crystal, space group, system, theory, remark, result, lab value
L10 FeNi(110) surface, P4/mmm, 8.7 Å thick film, SevenNet-0 (machine-learned potential), -, surface energy 2.08 J/m², -
cubic chromium nitride, -, -, RPBE, not the ground state, magnetic moment 1.20 μB/atom, -
NaAg₂, Fd-3m, "neutral v_Na center, calculated in a cell of 24 atoms", GGA-PBEsol, -, electronic density of states near the Fermi level (within about 0.4 eV) 0.272 states/eV per atom, -
Zr₂SnSiO₈, I-4m2, -, SevenNet-0 (machine-learned potential), -, formation energy from the elements -2.68 eV atom⁻¹, -
Cd3S2Se, P3m1, "(11-20) surface, 4.3 Å film", HSE, -, calculated energy band gap 2.97 eV, -
PdTe2, -, "(10-10) film, about 11 Å thick, with S for the outermost Te", GGA-PBE, -, electronic density of states near the Fermi level (within about 0.2 eV) 0.420 states/eV per atom, -
B20 RhSn(001) surface, -, 10.2 Å thick film, rSCAN, doubtful: it includes the strain energy of another functional's geometry, surface energy 1.01 J/m², -
In6Se5S, Cm, "sheet, 1 layer", PBE+D3(BJ), -, cleavage energy Ecl 0.31 J/m², -
Hf₂Te₃S₃, -, sheet, BLYP, -, electronic density of states near the Fermi level (within about 0.4 eV) 0.188 states/eV per atom, -
Hf₄AlN₃, P6₃/mmc, "Si_Al center, with 25% silicon", GGA-PBE, -, electronic density of states near the Fermi level (within about 0.4 eV) 0.269 states/eV per atom, -
indium metaphosphate, Cc, -, PBE+D3, doubtful: it includes the strain energy of another functional's geometry, formation energy from the elements -2.04 eV atom⁻¹, -
TiSn₂S₆, C2/m, -, GGA-PBEsol, doubtful: it includes the strain energy of another functional's geometry, formation energy from the elements -0.70 eV atom⁻¹, -
Ti₂Ga(10-10) surface, P6₃/mmc, 15.5 Å thick film, GGA-PBEsol, -, electron work function 3.93 eV, -
InAl₂P₂As(100) surface, Imm2, 4.0 Å thick film, HSE06@PBE, -, calculated Eg (direct) 2.761 eV, -
BaSi, Cmcm, -, PET-OMat-S (machine-learned potential), -, volume 32.0 A^3/atom, volume 30.97 Å³/atom (diffraction)
CaInAl₂As, P3m1, -, GGA-PBE, doubtful: the cell is unstable against strain in DFT, C11 35.05 GPa; C12 71.76 GPa; C13 29.52 GPa; C33 65.71 GPa; C44 5.17 GPa, -
orthorhombic cesium lead bromide(010) surface, -, 4.5 Å thick film, PET-MAD-S 1.6 (machine-learned potential), -, surface energy 0.14 J/m², -
In3Ga3S3Te2Se, -, sheet, PET-OMAD-S (machine-learned potential), -, formation energy from the elements -0.44 eV atom⁻¹, -
TaNbCN, R3m, "neutral Oᵢ center, calculated in a cell of 28 atoms", GGA-PBE, -, electronic density of states near the Fermi level (within about 0.4 eV) 0.307 states/eV per atom, -
Ba₂BiSbO₄Cl₂, Amm2, -, MACE-MPA-0 (machine-learned potential), -, formation energy from the elements -2.20 eV atom⁻¹, -
GaAl₄As₅(100) surface, Imm2, 6.0 Å thick film, GGA-PBEsol, -, calculated energy band gap 0.20 eV, -
GaAlAsSb, Pm, "neutral Al_As center (site 1 of 4), calculated in a cell of 32 atoms", GGA-PBE, "doubtful: the moment doesn't fit the electron count, so bands are partly filled on this k-mesh", total magnetization of the cell 1.549 μ_B; maximum atom-resolved spin moment 0.520 μ_B, -
BiSb₇Te₃Se₃, Cm, -, PET-OMAD-S+D3(BJ) (machine-learned potential), -, Voigt–Reuss–Hill shear modulus 19.45 GPa; Young's modulus (Voigt–Reuss–Hill average) 51.39 GPa; highest zone-center phonon frequency of the computed cell 171.7 cm^-1; Bi₈Te₃Se₃–Sb₈Te₃Se₃ mixing energy (C2/m endmembers as reference) 9.710 meV/atom, -
Zn₂HfSnO₆, R3, "Cd_Zn center (site 1 of 2), site fraction 1/8", GGA-PBE, doubtful, c-axis length 14.40 Å, -